With HSE06, we obtain for Ga2AlAsTe3 (Cm) a calculated energy band gap of 1.38 eV. Calculations on WZnSrBaO$_{6}$ (#82) with HSE06 yield a calculated energy band gap of 4.57 eV. Experimentally, WZnSrBaO6 (Fm-3m) has a band gap of 3.5 eV (powder, 295 K, diffuse reflectance). Calculations on MgCsP (#129) with HSE06 yield a calculated energy band gap of 1.97 eV. With HSE06 with spin-orbit coupling, we obtain for monoclinic NaSbS$_{2}$ (#15) a calculated energy band gap of 1.36 eV. In the lab, it shows a band gap of 1.73 eV (monoclinic, powder, 300 K, UV-Vis diffuse reflectance). Calculations on Hf2AlN MAX phase (P63/mmc) with HSE06 yield a calculated energy band gap of 0.00 eV. Calculations on rocksalt BaO with r²SCANh yield a calculated energy band gap of 3.11 eV. As measured, BaO (Fm-3m) has a band gap of 3.98 eV (NaCl structure, 2 K, direct, at X). With HSE06, we obtain for AlY$_{3}$O$_{6}$ (#148) a calculated energy band gap of 6.40 eV. With r²SCAN+rVV10, we obtain for Er$_{2}$TeSe (#160) (remark: 4f levels left out) a calculated energy band gap of 0.00 eV. Calculations on ZrSmF$_{7}$ (#4) with HSE06 (remark: 4f levels left out) yield a calculated energy band gap of 8.45 eV. With HSE06, we obtain for TaBa$_{2}$N$_{3}$ (#15) a calculated energy band gap of 2.99 eV. Calculations on La3AgSnS7 (P63) with r²SCAN+rVV10 yield a calculated energy band gap of 2.38 eV. Calculations on Sc2UO6 (P321) with HSE06 yield a calculated energy band gap of 3.78 eV.